{"compound": "AgLiRb2Cl4", "space_group": "I-42d", "method": "HSE", "calculated electronic band gap [eV]": 4.99}
{"compound": "TaTl3O4", "space_group": "Imm2", "method": "DD-r²SCANH with spin-orbit coupling", "calculated electronic band gap [eV]": 4.23}
{"compound": "Mg2AsN3", "space_group": "Cmc21", "method": "DD-RSH-CAM with spin-orbit coupling", "calculated electronic band gap [eV]": 4.95}
{"compound": "Sn2Ag3Y3Se8", "space_group": "R-3m", "method": "HSE", "calculated electronic band gap [eV]": 0.73}
{"compound": "Pt3Zr3Sb4", "space_group": "I-43d", "method": "HSE", "calculated electronic band gap [eV]": 1.09}
{"compound": "cubic perovskite thallium manganese chloride", "space_group": "Pm-3m", "method": "HSE06+D3", "calculated electronic band gap [eV]": 5.02}
{"compound": "SnRhTlBr6", "space_group": "C2", "method": "HSE", "calculated electronic band gap [eV]": 2.08}
{"compound": "NdLiSe2", "space_group": "R-3m", "method": "HSE", "remark": "4f levels left out", "calculated electronic band gap [eV]": 2.01}
{"compound": "ZnCoAs", "space_group": "P4/nmm", "method": "r²SCAN", "calculated electronic band gap [eV]": 0.00}
{"compound": "B4PS3", "space_group": "P2/m", "method": "HSE", "calculated electronic band gap [eV]": 2.84}
{"compound": "CuMn6AsTe5", "space_group": "Amm2", "method": "r²SCAN", "calculated electronic band gap [eV]": 0.27}
{"compound": "wurtzite gallium phosphide", "method": "HSE", "calculated electronic band gap [eV]": 2.17, "measured": "GaP (P63mc): band gap 2.19 eV (nanostructure, film, 10 K, photoluminescence excitation)"}